Simulation summary

Crystal & Symmetry & System & lab value & Functional & Mean atomic volume [Å³ per atom] \\
\hline
orthorhombic ScInAlN₃ & #44 & under uniaxial strain of +2.4% in the [001] direction & - & SevenNet-l3i5+D3(BJ) (machine-learned potential) & 10.9 \\
monoclinic HfNb₂TiO₈ & #6 & under uniaxial strain of -1.2% in the [100] direction & - & r²SCAN & 11.6 \\
rutile-type nickelous fluoride & - & - & volume = 11.11 Å³/atom (diffraction) & PET-OMat-S (machine-learned potential) & 11.5 \\
orthorhombic Cd₂ZnS₃ & #44 & under 3 GPa & - & r²SCAN+D4 & 22.1 \\
rhombohedral Na₂ClI & #166 & - & - & r²SCAN & 27.4 \\
Ba2ZrTiO6 & P4/mmm & - & - & GGA-PBEsol & 13.6 \\
trigonal In₂GaN₃ & #156 & - & - & GFN1-xTB (tight binding) & 15.7 \\
MoN & P63/mmc & +0.8% biaxial strain in the (0001) plane & unstrained MoN (P63mc): volume = 10.01 Å³/atom (diffraction) & SevenNet-l3i5 (machine-learned potential) & 10.3 \\
hexagonal SrScCu₁₀ & #191 & under uniaxial strain of -1.5% in the [0001] direction & - & GGA-PBE & 15.2 \\
HfTiGe2Si2 & F222 & -1.6% biaxial strain in the (010) plane & - & CHGNet 0.3.0 (machine-learned potential) & 16.3 \\
trigonal MoTa₃Co₈ & #156 & - & - & EAM (force field) & 13.0 \\
tetragonal SnSe₂ (stannic selenide) & #136 & - & SnSe2 (P-3m1): volume = 25.73 Å³/atom (diffraction) & GGA-PBE & 29.6 \\
GaAlO3 & Pmn21 & - & - & GGA-PBE & 13.9 \\
trigonal In₃Ga₂AlP₆ & #156 & - & - & PET-MAD-S 1.6 (machine-learned potential) & 23.0 \\
tetragonal PbH₂ (lead(II) hydride) & #92 & - & - & LAK & 18.8 \\
TaNbBi2 & Imm2 & - & - & PET-OMat-S (machine-learned potential) & 23.4 \\